First-principles data

When V5Pt [C2/m] is calculated with DFT (PBEsol), the electronic DOS in a window of about ±0.2 eV centered on the Fermi energy is 0.760 states/eV per atom, the shear modulus (VRH average) is 84.39 GPa, the polycrystalline Young's modulus (Hill) is 225.1 GPa, the ν_VRH is 0.334, the v_L (polycrystal) is 5.982 km/s and the v_t (polycrystal) is 2.989 km/s.

We ran SevenNet-l3i5 (machine-learned potential) on Y3LuCo4 [Cm] and found that its K_0 is 64 GPa.

When Ga4Al3As3Sb4 [R3m] is calculated with HSE06 hybrid DFT, the calculated bandgap energy is 0.3 eV.

We ran HSE06 hybrid DFT on RhCu4 [I4/m] and found that its formation enthalpy is 0.0 eV per atom.

When PtAl3 [R-3m] is calculated with DFT (PBEsol), the atomic volume is 16 Å³/atom.

When ordered Sn0.125Ge0.875 [I-42m] is calculated with DFT (PBEsol), the atomic volume is 24 Å³/atom.

We ran M06-SX on ordered SnS0.4Se0.4Te0.2 [R3m] and found that its calculated bandgap energy is 0.4 eV.

We ran v2-sregTM on CGeSi8 [R3m] and found that its electronic DOS in a window of about ±0.2 eV centered on the Fermi energy is 0.060 states/eV per atom.

We ran DFT (PBEsol) on TiTa5C6 [P-3m1] and found that its intrinsic resistivity at 300 K is 17 micro-ohm cm.

When Ti [Ibam] is calculated with r2SCAN+SOC, the electronic DOS in a window of about ±0.2 eV centered on the Fermi energy is 1.027 states/eV per atom.

When Nb2Ti3Mn [R-3m] is calculated with SCAN+rVV10, the calculated bandgap energy is 0.0 eV.

When Cu3ZnAl2 [P4/mmm] is calculated with DFT (PBEsol), the atomic volume is 13 Å³/atom.

When ZrAuAl5 [P4/mmm] is calculated with DFT (PBEsol), the calculated bandgap energy is 0.0 eV.

Experiment gives unstrained WSe2 (P63/mmc) a volume of 20.26 Å³/atom (diffraction). We ran PET-OMAD-S+D3(BJ) (machine-learned potential) on 2H-WSe2 [P63/mmc] (+1.5% uniaxial deformation along [11-20]) and found that its atomic volume is 19 Å³/atom.

We ran WC on CuNb2Sb3 [P-4m2] and found that its calculated bandgap energy is 0.0 eV.

When C2H3AgClN [P21/m] (under 4.5 GPa pressure) is calculated with GW (G0W0 from r2SCAN), the calculated bandgap energy is 5.1 eV.

When Ba2AlO3Br [P4/nmm] is calculated with r2SCAN meta-GGA, the atomic volume is 19 Å³/atom.

We ran r2SCAN meta-GGA on PbSi3C3Sn [Pm] (on the lattice of GeSi3C3Sn) and found that its calculated bandgap energy is 0.0 eV.

We ran DFT-LDA on GaBrI2 [C2/m] (under 4.5 GPa pressure) and found that its atomic volume is 30 Å³/atom.

When Rb2AuF [R-3m] is calculated with r2SCAN-L, the formation enthalpy is -1.5 eV per atom.

We ran DFT (PBEsol) on Ti2AgAl3 [P3m1] and found that its lowest ω_opt(Γ) (< 0 if imaginary) is 55.41 cm^-1, its phonon resistivity ρ_ph perpendicular to c at T = 300 K is 48.94 micro-ohm cm, its ρ_ph(300 K) along c is 93.07 micro-ohm cm, its λ_ep is 0.786 and its electron mean free path at 300 K is 2.340 nm.

We ran mTASK on CaSnO2S [P4mm] (remark: doubtful) and found that its harmonic mean of the directional hole effective masses is 1.255 m0.

When YClBr2 [C2/m] (biaxial ε_∥ = +1.5%, (001) plane) is calculated with r2SCAN+D3(BJ), the lowest ω_opt(Γ) (< 0 if imaginary) is 40.39 cm^-1.

We ran AM05 on TaTiMn4 [F-43m] and found that its formation enthalpy is -0.3 eV per atom.